Computed values

Task: estimate the r2SCAN result for Hg4SSe2Te (space group P2/m).
Answer: atomic volume 24.2 Å^3/atom

Q: What does PET-OMat-S (machine-learned potential) give for Sr2Cr2OTe2F2 (space group I4/mmm) (at 12 GPa)?
A: The atomic volume is 17.5 Å^3/atom.

Task: estimate the PET-OMat-S (machine-learned potential) result for sphalerite ZnSe (under uniaxial strain of -3% in the [001] direction).
Answer: atomic volume 23.4 Å^3/atom
As measured, unstrained ZnSe (F-43m) has a volume of 22.76 Å³/atom (diffraction).

Task: estimate the PBEsol result for CaHgF4 (space group P4/nmm) (superlattice with 2/2 periodicity).
Answer: atomic volume 13.8 Å^3/atom

Task: estimate the PET-MAD-S 1.6 (machine-learned potential) result for MgCuTe2 (space group Amm2).
Answer: atomic volume 25.4 Å^3/atom

Task: estimate the PBEsol result for GaAlN2 (space group P4/mmm) ((100)-plane biaxial strain: +1%).
Answer: atomic volume 9.0 Å^3/atom

Task: estimate the PET-MAD-S 1.6 (machine-learned potential) result for Lu3LiAl2 (space group P4/mmm).
Answer: atomic volume 22.1 Å^3/atom

Q: What does SCAN+rVV10 give for CdZn2Se3 (space group P3m1) (at 1.5 GPa)?
A: The atomic volume is 23.7 Å^3/atom.